How well do first-principles methods describe Ca3Cr3(PO4)4 (P-1)?

Volume: calculated: r2SCAN+U 12.78 Å³/atom | experiment: 12.71 Å³/atom (diffraction)